Computed values

At the DFT (PBEsol) level, SnRuAs<sub>2</sub> in R3m, no. 160 (under 2 GPa) shows a volume of 23 Å³ per atom.

At the DFT (PBE) level, Fe<sub>7</sub>Co<sub>6</sub>Ni in P2/m, no. 10 shows a volume of 12 Å³ per atom.

According to DFT (PBEsol), vanadia in Cmmm, no. 65 has a volume of 11 Å³ per atom. In experiments on V2O5 (Pmmn), the volume is 12.65 Å³/atom (diffraction).

At the PBE+D3(BJ) level, ordered Sb<sub>2</sub>Se<sub>0.5</sub>Te<sub>2.5</sub> in P1, no. 1 (remark: doubtful: it relaxed to a cell whose proportions differ from the given one's by over 8%) shows a volume of 31 Å³ per atom.

According to MACE-MPA-0 (machine-learned potential), titanium orthosilicate in C2, no. 5 has a volume of 18 Å³ per atom.

According to PET-OMAD-S (machine-learned potential), Bi7Br3 in C2/m (at 3 GPa) has a volume of 29 Å³ per atom.

At the rev-vdW-DF2 level, NbW<sub>2</sub>MoSe<sub>8</sub> in Pmm2, no. 25 (-2% [001] uniaxial strain) shows a volume of 21 Å³ per atom.

At the ADP (force field) level, body-centered cubic niobium metal (under 15 GPa) shows a volume of 17 Å³ per atom. Experimentally, Nb (Im-3m) at ambient pressure has a volume of 18.07 Å³/atom (diffraction).

According to rVV10, chromium trichloride in P3<sub>2</sub>12, no. 153 (remark: doubtful: the cell's symmetry or starting geometry may have kept it from a lower structure) has a volume of 24 Å³ per atom. In experiments on CrCl3 (P3212), the volume is 22.60 Å³/atom (diffraction).

At the MACE-MPA-0 (machine-learned potential) level, Fe2Co2PtNi in Amm2 (+1% biaxial strain in the (001) plane) shows a volume of 12 Å³ per atom.

According to r2SCAN meta-GGA, marcasite-type ruthenium diantimonide in Pnnm, no. 58 (biaxially strained by -2% in the (001) plane) has a volume of 21 Å³ per atom. Experiment gives unstrained RuSb2 (Pnnm) a volume of 21.05 Å³/atom (diffraction).

At the SevenNet-l3i5 (machine-learned potential) level, Mn3Ga in Pm (remark: doubtful) shows a volume of 12 Å³ per atom.

At the DFT (PBE) level, ZrNbRu2Si2 in Pm shows a volume of 15 Å³ per atom.

According to DFT (PBEsol), CuPt-ordered In<sub>0.5</sub>Al<sub>0.5</sub>P has a volume of 23 Å³ per atom.

At the DFT-LDA level, BiCoS<sub>3</sub> in P4mm, no. 99 (-1% [001] uniaxial strain) shows a volume of 19 Å³ per atom.

At the PBE+D3(BJ) level, ordered Mg<sub>0.5</sub>Zn<sub>0.5</sub>O in P3m1, no. 156 (P3m1 ordering, 12% unlike pairs) shows a volume of 12 Å³ per atom.

At the WC level, face-centered cubic palladium shows a volume of 15 Å³ per atom. Experimentally, it has a volume of 14.75 Å³/atom (diffraction).

At the MACE-MPA-0 (machine-learned potential) level, SrCaTi<sub>2</sub>O<sub>6</sub> in Amm2, no. 38 shows a volume of 12 Å³ per atom.

According to EAM (force field), TiTa<sub>3</sub>Co<sub>8</sub> in P-4m2, no. 115 (biaxially strained by -1% in the (001) plane) has a volume of 13 Å³ per atom.

According to r2SCAN meta-GGA, CuAu-type In<sub>0.5</sub>Ga<sub>0.5</sub>As has a volume of 26 Å³ per atom.

At the DFT (PBEsol) level, Dy<sub>2</sub>Hf<sub>2</sub>O<sub>7</sub> in Fd-3m, no. 227 (+1% [110] uniaxial strain) shows a volume of 13 Å³ per atom.

At the PET-OMat-S (machine-learned potential) level, Si3Ge2Sn in P3m1 (+1.2% biaxial strain in the (0001) plane) shows a volume of 24 Å³ per atom.

At the MACE-MPA-0 (machine-learned potential) level, ZrTa<sub>5</sub>C<sub>6</sub> in C2/m, no. 12 shows a volume of 11 Å³ per atom.

At the DFT (PBEsol) level, stannite Cu<sub>2</sub>CdSnTe<sub>4</sub> (under 1.5 GPa) shows a volume of 29 Å³ per atom.